Computed values

Task: estimate the LAK result for SnGeS4 [Cmmm, no. 65].
Answer: V/N 22 Å^3/atom

As measured, Sb2O5 (C2/c) has a volume of 11.37 Å³/atom (diffraction).
Task: estimate the r2SCAN+rVV10 result for Sb2O5 [P21/c].
Answer: V/N 11 Å^3/atom

Experiment gives BiOI (P4/nmm) a volume of 24.16 Å³/atom (diffraction).
Task: estimate the PBE+D3(BJ) result for tetragonal BiOI [P4/nmm, no. 129].
Answer: V/N 24 Å^3/atom

Task: estimate the PBE result for ZrTiO4 [C2/m, no. 12] (ε_biax = -1% in the (001) plane).
Answer: V/N 13 Å^3/atom

As measured, Co (P63/mmc) has a volume of 11.07 Å³/atom (diffraction).
Q: What does MEAM (force field) give for hcp Co?
A: The V/N is 11 Å^3/atom.

When unstrained CaTa2O6 (Pnma) is measured, the volume is 12.41 Å³/atom (diffraction).
Q: What does PBE give for CaTa2O6 [P42/mnm] (+1.6% biaxial strain in the (100) plane)?
A: The V/N is 13 Å^3/atom.

Q: What does r2SCAN+D3(BJ) give for TaMo2ReS8 [Pmm2, no. 25] (ε_biax = -1% in the (010) plane)?
A: The V/N is 18 Å^3/atom.

Task: estimate the PBE result for SiWO5 [I4mm] (at 9 GPa).
Answer: V/N 14 Å^3/atom

Task: estimate the GFN1-xTB (tight binding) result for CoNiSi4 [R-3m, no. 166] (ε_biax = -0.5% in the (10-10) plane).
Answer: V/N 14 Å^3/atom

Measurements on unstrained Cs2LiMnC6N6 (Fm-3m) find a volume of 18.96 Å³/atom (diffraction).
Task: estimate the SevenNet-0 (machine-learned potential) result for Cs2LiMnC6N6 [Fm-3m] (-1% uniaxial strain along [110]).
Answer: V/N 20 Å^3/atom

Q: What does PBE give for Sr2HfTiO6 [Amm2, no. 38] (ε_biax = -3% in the (001) plane)?
A: The V/N is 13 Å^3/atom.

Q: What does PBEsol give for Mg2SSe [R-3m, no. 166]?
A: The V/N is 19 Å^3/atom.

In the lab, RbAgO (I4/mmm) shows a volume of 23.74 Å³/atom (diffraction).
Q: What does r2SCAN give for RbAgO [I4/mmm, no. 139]?
A: The V/N is 24 Å^3/atom.

Task: estimate the r2SCAN result for ScPb2NbO6 [Pmm2, no. 25] (under uniaxial strain of -1.6% in the [010] direction).
Answer: V/N 14 Å^3/atom

Task: estimate the PBEsol result for Ga4AlAs5 [I-4, no. 82].
Answer: V/N 23 Å^3/atom

Q: What does PBEsol give for MgZn2O3 [R3, no. 146] (ε_biax = +1.6% in the (0001) plane)?
A: The V/N is 12 Å^3/atom.

Task: estimate the r2SCAN result for Zn6GaAl3O12 [Cm, no. 8].
Answer: V/N 11 Å^3/atom

Task: estimate the PBE result for Fe2IrPd [P4/mmm, no. 123].
Answer: V/N 14 Å^3/atom

Task: estimate the PBE+U result for Sr2Eu2Zn3Si5 [P-6m2].
Answer: V/N 24 Å^3/atom

Task: estimate the SevenNet-0 (machine-learned potential) result for CdTiH3F3 [Pmmm, no. 47] (under uniaxial strain of +1.2% in the [010] direction).
Answer: V/N 18 Å^3/atom

Task: estimate the r2SCAN result for Ge2Sb2Se2Te3 [Cm, no. 8] (ε_biax = -1.5% in the (100) plane).
Answer: V/N 29 Å^3/atom

Measurements on Cd2SnO4 (Pbam) find a volume of 12.51 Å³/atom (diffraction).
Task: estimate the PBEsol result for cubic Cd2SnO4.
Answer: V/N 14 Å^3/atom

Task: estimate the PBE result for Hf3Mo3C4Si2 [P-3m1, no. 164].
Answer: V/N 13 Å^3/atom

Task: estimate the PBE result for Mg2CdCo3O6 [P3m1].
Answer: V/N 10 Å^3/atom